DFT results

compound, space group, system, method, remark, result, experiment
LuYTa2O8, P2, -, N12, -, average ε_∞ 4.511; polarization-averaged long-wavelength refractive index 2.124, -
Mg2Cd2Se3Te, Pm, -, SG4, doubtful, average ε_∞ 6.329; polarization-averaged long-wavelength refractive index 2.516, -
gittinsite (CaZrSi2O7), -, -, r2SCAN, -, average ε_∞ 3.171; polarization-averaged long-wavelength refractive index 1.781, "refractive index 1.736 (gittinsite, at 589 nm)"
NaAlPH, P63mc, at 2.5 GPa, AM05, -, average ε_∞ 5.976; polarization-averaged long-wavelength refractive index 2.445; birefringence n_∥ − n_⊥ relative to the optic axis -0.399, -
KMg4SbBi2, P4/mmm, -, PBEsol, doubtful: two programs disagree under PBEsol, average ε_∞ 11.44; polarization-averaged long-wavelength refractive index 3.383, -
Cs3NbO2S2, Imm2, -, r2SCAN, -, average ε_∞ 2.905; polarization-averaged long-wavelength refractive index 1.704, -
Zn3TaVO8, Cmc21, -, PBEsol, -, average ε_∞ 4.621; polarization-averaged long-wavelength refractive index 2.150, -
Mg2Cd3Se5, R3m, -, PBEsol, doubtful, average ε_∞ 6.392; polarization-averaged long-wavelength refractive index 2.528, -
Cs2Rb2OIBr, I4mm, -, AM05, doubtful, average ε_∞ 2.895; polarization-averaged long-wavelength refractive index 1.701, -
MgCu2SiS2Se2, C2, -, r2SCAN, -, average ε_∞ 6.598; polarization-averaged long-wavelength refractive index 2.569, -
BaSr2CaSe3S, Pm, -, PBEsol, -, average ε_∞ 5.439; polarization-averaged long-wavelength refractive index 2.332, -
Ti2Pt2GeSn, R3m, -, PBEsol, doubtful, average ε_∞ 19.84; polarization-averaged long-wavelength refractive index 4.455, -
BaTiP2S8, P-3, "+4.5% biaxial strain in the (0001) plane, other dimensions held", r2SCAN, doubtful, average ε_∞ 8.291; polarization-averaged long-wavelength refractive index 2.879, -
Li2SrCaSb2, P-3m1, -, PBEsol, doubtful, average ε_∞ 10.93; polarization-averaged long-wavelength refractive index 3.305, -
RbK4AgO2Te, P4/mmm, -, AK13, -, average ε_∞ 2.788; polarization-averaged long-wavelength refractive index 1.670, -
MgGaAlS2Te2, P1, -, r2SCAN, -, average ε_∞ 5.812; polarization-averaged long-wavelength refractive index 2.411, -
RbLi2CuS2, I4/mmm, -, PBEsol, -, average ε_∞ 4.191; polarization-averaged long-wavelength refractive index 2.047; birefringence n_∥ − n_⊥ relative to the optic axis 0.235, -
BaCa2SrNb2O9, P-3m1, -, PBEsol, -, average ε_∞ 4.004; polarization-averaged long-wavelength refractive index 2.001; birefringence n_∥ − n_⊥ relative to the optic axis -0.200, -
LiScTe2, P3m1, -, PBEsol, doubtful, average ε_∞ 9.583; polarization-averaged long-wavelength refractive index 3.096, -
MgZrIrIn, F-43m, -, EV93, -, average ε_∞ 19.98; polarization-averaged long-wavelength refractive index 4.470; birefringence n_∥ − n_⊥ relative to the optic axis 0.000, -
CdZn3S2Se2, Amm2, -, PBEsol, doubtful, average ε_∞ 6.897; polarization-averaged long-wavelength refractive index 2.626, -
AlGa2P2Sb, Cm, -1% biaxial strain in the (100) plane, r2SCAN, doubtful, average ε_∞ 10.12; polarization-averaged long-wavelength refractive index 3.181, -
ZnY2O4, Fd-3m, -, r2SCAN+D3(BJ), -, average ε_∞ 3.882; polarization-averaged long-wavelength refractive index 1.970; birefringence n_∥ − n_⊥ relative to the optic axis 0.000, -
CsK3AuCl3, Pm-3m, -, LDA, -, average ε_∞ 2.901; polarization-averaged long-wavelength refractive index 1.703; birefringence n_∥ − n_⊥ relative to the optic axis 0.000, -
rutile GeO2, P42/mnm, +5.4% shear strain between [001] and [100], LDA, -, average ε_∞ 4.330; polarization-averaged long-wavelength refractive index 2.081, "unstrained GeO2 (P42/mnm): electronic permittivity 4.4 (along c); unstrained GeO2 (tetragonal, rutile, P42/mnm): refractive index 2.05"
M'-yttrium orthotantalate, -, -0.5% biaxial strain in the (010) plane, EV93, -, average ε_∞ 4.450; polarization-averaged long-wavelength refractive index 2.110, -
BaBiAsB2O7, R3, -, LDA, -, average ε_∞ 3.988; polarization-averaged long-wavelength refractive index 1.997; birefringence n_∥ − n_⊥ relative to the optic axis -0.186, -
MgZn2STeSe, C2, -, PBEsol, -, average ε_∞ 6.667; polarization-averaged long-wavelength refractive index 2.582, -
Cs2TlInTe2, Pm, 1 + 1 superlattice, PBEsol, -, average ε_∞ 7.436; polarization-averaged long-wavelength refractive index 2.727, -
dilead trioxide, P21/c, +1% uniaxial strain along [100], PBEsol, doubtful, average ε_∞ 7.592; polarization-averaged long-wavelength refractive index 2.755, -
Pb3Zn2S2Te3, Cm, -, PBEsol, doubtful, average ε_∞ 13.00; polarization-averaged long-wavelength refractive index 3.606, -
strontium tin oxide, R-3, -, r2SCAN, -, average ε_∞ 3.548; polarization-averaged long-wavelength refractive index 1.884; birefringence n_∥ − n_⊥ relative to the optic axis -0.082, -